Computed values

GdSeF (space group P4/nmm) by r2SCAN -> distance to the next valence band of its spin 0.00 eV
BaNiScS$_3$ (barium nickel scandium sulfide) (space group #2) by r2SCAN -> volume 22.1 Å³/atom
NdCo₂Ge₂ (space group I4/mmm) by r2SCAN -> energy of formation -0.55 eV/atom
C$_{22}$H$_{30}$N$_2$O$_{12}$ (space group #2) by r2SCAN+rVV10 -> mean Bader basin volume (C) 8.9 Å³, mean Bader basin volume (H) 4.4 Å³, mean Bader basin volume (O) 17.0 Å³, mean Bader basin volume (N) 8.7 Å³
Cs$_2$Pa$_3$IrO$_{12}$ (cesium protactinium iridium oxide) (space group #12) by r2SCAN -> electrons per atom (filled shells, Ir 5d) 5.7, band centre from the valence band top (filled shells, Ir 5d) -5.69 eV, electrons per atom (filled shells, O 2p) 4.6, band centre from the valence band top (filled shells, O 2p) -2.27 eV
EuHfS3 (space group Pnma) by r2SCAN -> mean Bader basin volume (Eu) 19.3 Å³, mean Bader basin volume (Hf) 12.3 Å³, mean Bader basin volume (S) 27.1 Å³
Ag$_2$F$_6$Se (space group #136) by r2SCAN -> electron density of states mass 7.4 m_e, effective density of conduction states at 300 K 5.1e+20 per cm³, distance to the next conduction band 0.00 eV, hole mass 2.7 m_e, hole density of states mass 6.0 m_e, effective density of valence states at 300 K 3.7e+20 per cm³
PdSnSe$_2$ (palladium tin selenide) (space group #31) by r2SCAN -> nearest neighbours (Pd–Se) 2.44 Å, nearest neighbours (Pd–Sn) 2.79 Å
C12H30N8O6Pt (space group P-1) by r2SCAN+rVV10 -> mean Bader charge (Pt) 0.77 e, mean Bader charge (C) 0.68 e, mean Bader charge (O) -1.27 e, mean Bader charge (N) -1.24 e, mean Bader charge (H) 0.29 e
Cu$_3$ScTe$_3$ (copper scandium telluride) (space group #148) by r2SCAN -> elastic constant (C11) 92.8 GPa, elastic constant (C12) 33.6 GPa, elastic constant (C13) 28.2 GPa, elastic constant (C33) 97.3 GPa, elastic constant (C44) 15.8 GPa, elastic constant (C14) 2.9 GPa
ScRu intermetallic (space group #74) by r2SCAN -> mean interband ε2 from 800 to 2500 nm 36
alpha-F$_2$HK (space group #140) by r2SCAN -> shear modulus 16.0 GPa, Young's modulus 41.0 GPa, Poisson ratio 0.28, density 2.45 g/cm³, hydrostatic bulk modulus 31.5 GPa, universal anisotropy index 0.35; vs lab value: density = 2.37 g/cm³ (α, relative density), bulk modulus = 25.1 GPa (powder)
Ni$_3$Cu$_4$ intermetallic (space group #139) by r2SCAN -> volume 11.0 Å³/atom
CsRbCeF$_6$ (cesium rubidium cerium fluoride) (space group #163) by r2SCAN -> energy of formation -3.57 eV/atom
Y$_2$Cu$_3$AgAl$_4$ intermetallic (space group #115) by r2SCAN -> energy of formation -0.42 eV/atom
TaNbInC (space group P-3m1) by r2SCAN -> shear modulus 107 GPa, Young's modulus 268 GPa, Poisson ratio 0.25, density 10.6 g/cm³, hydrostatic bulk modulus 178 GPa, universal anisotropy index 0.11
Ca3Au2Zn2P4 (space group P-3m1) by r2SCAN -> states at the Fermi level 0.065 per eV per atom
CaIn6Bi (space group Cmmm) by r2SCAN -> interband ε2 (0.5 eV) 173, interband ε2 (0.75 eV) 101, interband ε2 (1 eV) 76, interband ε2 (1.25 eV) 51, interband ε2 (1.5 eV) 31, interband ε2 (2 eV) 20
BaFe2(PO4)2 (space group P1) by r2SCAN+U -> electron density of states mass 12 m_e, effective density of conduction states at 300 K 1.1e+21 per cm³, distance to the next conduction band of its spin 0.07 eV, hole mass 15 m_e, hole density of states mass 14 m_e, effective density of valence states at 300 K 1.3e+21 per cm³
orthorhombic BW by r2SCAN -> field gradient Vzz (W) 4.38 ×10²¹ V/m², field gradient's asymmetry (W) 0.49, field gradient Vzz (B) -0.26 ×10²¹ V/m², field gradient's asymmetry (B) 0.50, quadrupole coupling size (B) 0.254 MHz, highest NQR line (B) 0.132 MHz
β-NaO$_3$V by r2SCAN -> electrons per atom (filled shells, V 3d) 2.9, band centre from the valence band top (filled shells, V 3d) -2.75 eV, electrons per atom (filled shells, O 2p) 4.8, band centre from the valence band top (filled shells, O 2p) -1.76 eV
NiZn2Al6 (space group P-62m) by r2SCAN -> interband ε2 (3 eV) 18, interband ε2 (5 eV) 3.6
Cl$_3$N$_2$PSr$_6$ (space group #12) by r2SCAN+rVV10 shifted to the HSE06 gap -> calculated onset above band gap 0.12 eV, onset of direct absorption at 10 per μm 3.14 eV, direct absorption at 589 nm 0.00 per μm, efficiency of an ideal solar cell 0.5 μm thick by direct absorption 8.9 %
Cu2ZnSiTe3S (space group Cm) by r2SCAN -> elastic constant (C44) 40.4 GPa, elastic constant (C55) 41.4 GPa, elastic constant (C66) 19.5 GPa, elastic constant (C15) -0.8 GPa, elastic constant (C25) 0.0 GPa, elastic constant (C35) -1.0 GPa